Simulation summary

r²SCAN predicts that PtAgCu2 (I-4m2) has a formation energy of 0.0 eV/atom.

rVV10 predicts that LiN3 (R-3m, rhombohedral) (remark: doubtful: it includes the strain energy of another functional's geometry) has a formation energy of -0.2 eV/atom. When LiN3 (C2/m) is measured, the formation enthalpy is 2.6 kcal/mol (298 K).

LDA gives TaWSi4 (Cmmm, orthorhombic) (remark: doubtful: it includes the strain energy of another functional's geometry) a formation energy of -0.5 eV/atom.

r²SCAN gives Heusler VFe2Al (remark: doubtful: it includes the strain energy of another functional's geometry) a formation energy of -0.3 eV/atom.

r²SCAN gives zircon-type HfSiO4 a formation energy of -3.5 eV/atom. Measurements on it find a formation enthalpy of -2050 kJ/mol (powder, 298 K, drop solution calorimetry).

r²SCAN gives Zr2TaWN2 (P4mm, tetragonal) a formation energy of -0.5 eV/atom.

GGA-PBE gives ZrTiC (R3m, rhombohedral) a formation energy of -0.7 eV/atom.

optB88-vdW predicts that MoSiC2 (P-4m2, tetragonal) (remark: doubtful: it includes the strain energy of another functional's geometry) has a formation energy of 0.2 eV/atom.

GGA-PBEsol predicts that RuCuAl4 (I422, tetragonal) has a formation energy of -0.3 eV/atom.

LDA gives TaMo2 (I4/mmm, tetragonal) a formation energy of -0.2 eV/atom.

GGA-PBEsol predicts that Zr3InN4 (Pm-3m, cubic) has a formation energy of -1.3 eV/atom.

PET-MAD-S 1.6 (machine-learned potential) predicts that TaVSi (P3m1, trigonal) has a formation energy of 0.0 eV/atom.